First-principles data

[DFT (r2SCAN)] trigonal Ni₇Cu₂ intermetallic (No. 162): volume = 10.7 Å³ per atom
[SevenNet-l3i5 (machine-learned potential)] MnFeSn (Pnma): volume = 15.3 Å³ per atom
[hybrid DFT (HSE06)] orthorhombic chromium manganese arsenide CrMnAs₂ (No. 31), (100) plane strained biaxially by +0.5% (remark: doubtful: it relaxed to a cell whose proportions differ from the given one's by over 8%): volume = 17.8 Å³ per atom
[MACE-MPA-0 (machine-learned potential)] hexagonal CaInPb intermetallic (No. 194), at 2 GPa: volume = 28.4 Å³ per atom
[DFT (r2SCAN)] orthorhombic calcium platinum silicide CaPtSi₃ (No. 65): volume = 18.4 Å³ per atom
[DFT (r2SCAN)] cubic La₃Au₃Bi₄ intermetallic (No. 220), at 1 GPa: volume = 27.7 Å³ per atom
[HSE06+D3] PF3 (Ama2), -0.75% biaxial strain in the (100) plane: volume = 18.0 Å³ per atom
[DFT-PBEsol] tetragonal calcium titanate perovskite: volume = 11.1 Å³ per atom; vs expt.: volume = 11.76 Å³/atom (298 K, diffraction)
[MACE-MPA-0 (machine-learned potential)] orthorhombic cadmium strontium rhodium oxide CdSr₂RhO₅ (No. 71), (001) plane strained biaxially by -0.75%: volume = 14.6 Å³ per atom
[SG4] hexagonal Y₃Au₂Cd₃ intermetallic (No. 189): volume = 23.3 Å³ per atom
[DFT (r2SCAN)] K2In2S3Te (C2), -1% biaxial strain in the (010) plane: volume = 31.5 Å³ per atom
[hybrid DFT (HSE06)] YRu3AlSn (P-6m2): volume = 17.9 Å³ per atom